1. chalcopyrite silver aluminium telluride: DD-RSH-CAM computed widest gap in the density of states around EF 2.363 eV, computed E_gap (HOMO-LUMO) 2.363 eV [experimental value: band gap 2.35 eV]
2. KHO in P21/c, No. 14, Na_K center, 1 in 24: DFT-HSE06 (remark: doubtful: the cells may differ in a second way, such as a distortion that only some of them made, so their differences needn't come from the stated change) computed widest gap in the density of states around EF 5.388 eV, computed E_gap (HOMO-LUMO) 5.388 eV
3. Mg2SiO4 (magnesium orthosilicate) in Cmc21, No. 36: r²SCANh computed widest gap in the density of states around EF 6.674 eV, computed E_gap (HOMO-LUMO) 6.674 eV [experimental value: Mg2SiO4 (Pnma): optical gap 8.4 eV (optical absorption and reflectivity)]
4. Cu2HfSe3 in P21/m, No. 11: rVV10 computed widest gap in the density of states around EF 0.373 eV, computed E_gap (HOMO-LUMO) 0.373 eV
5. Pb2CdS2Se in P1: DFT-HSE06 computed widest gap in the density of states around EF 1.516 eV, computed E_gap (HOMO-LUMO) 1.516 eV
6. ordered W0.5Mo0.5SeTe in P-3m1, No. 164, vanadium dopant on a W site, 1 in 6: DFT-r2SCAN computed widest gap in the density of states around EF 0.260 eV, computed E_gap (HOMO-LUMO) 0.000 eV
7. KBO2 (potassium metaborate) in R-3c, No. 167, neutral V_B center, 48-atom cell: HSEsol computed widest gap in the density of states around EF 2.945 eV, computed E_gap (HOMO-LUMO) 2.945 eV, total magnetic moment per cell 1 μB, highest spin magnetic moment among all atomic sites 0.487 μB
8. Sr4Ta2PN5 in P1, middle pair: MS-B86bl computed widest gap in the density of states around EF 1.913 eV, computed E_gap (HOMO-LUMO) 1.913 eV
9. Na2Pd3O4 in Immm, No. 71, neutral V_Na center, 36-atom cell: DFT-HSE06 (remark: doubtful) computed widest gap in the density of states around EF 1.885 eV, total magnetic moment per cell 0.000 μB, highest spin magnetic moment among all atomic sites 0.000 μB
10. ordered Cd0.5Zn0.5S0.5Se0.5 in Pm, No. 6, neutral V_Se center (site 1 of 4), 32-atom cell: DSH computed widest gap in the density of states around EF 2.323 eV, computed E_gap (HOMO-LUMO) 2.323 eV [experimental value: Cd0.5Zn0.5S0.5Se0.5 (wurtzite, P63mc): band gap 2.45 eV (film, 300 K, optical transmission)]
11. ordered WS0.5Se0.5Te in P3m1, No. 156, Cl_S center, 1 in 4: SOGGA computed widest gap in the density of states around EF 0.321 eV, computed E_gap (HOMO-LUMO) 0.000 eV
12. orthorhombic LaYO3 in Pnma, Pb substituting for Y, 1 in 8: DFT-r2SCAN computed widest gap in the density of states around EF 2.239 eV, computed E_gap (HOMO-LUMO) 0.000 eV